Within PBEsol, a free-standing 2D crystal of BiSb3Se2Te4 (+0.5% uniaxial strain along the shortest lattice vector) is found to have a strain energy E_s of 0.147 meV per atom and an in-plane uniaxial stress (+ tensile, − compressive) of 0.320 N/m. alpha-O8P2Sr3 [R-3m] was studied in MACE-MPA-0 (machine-learned potential), where its cell volume per atom equals 13 Å3/atom. Experiment gives it a volume of 12.76 Å³/atom (300 K, diffraction). Within EAM (force field), CoCu [I41/amd] is found to have a cell volume per atom of 11 Å3/atom. Within PBEsol, NbWMo2 [Pm] (+3% biaxial strain in the (001) plane, other dimensions held) is found to have a density of electronic states g(E) within roughly 0.2 eV on either side of the Fermi level of 0.453 states/eV per atom. O4Pt3Zn [Pm-3n] (with the lattice vectors of Pd3ZnO4) was studied in PBE, where its density of electronic states g(E) within roughly 0.4 eV on either side of the Fermi level equals 0.246 states/eV per atom. niobium(IV) carbide (NbC) [P63/mmc] was studied in PBE, where its bulk resistivity × MFP, basal plane equals 18.12 10⁻¹⁶ Ω m² and its c-axis resistivity–mean free path product equals 5.231 10⁻¹⁶ Ω m². RuW7 [Im-3m] was studied in r2SCAN, where its cell volume per atom equals 15 Å3/atom. Within PBEsol+D3, a free-standing 2D crystal of HgPbSe2 (+1.5% in-plane biaxial strain) is found to have a direction-averaged hole mass m_h (harmonic mean) of 0.139 m₀, a strain energy E_s of 3.182 meV per atom and an average in-plane stress (tensile positive) of 0.840 N/m.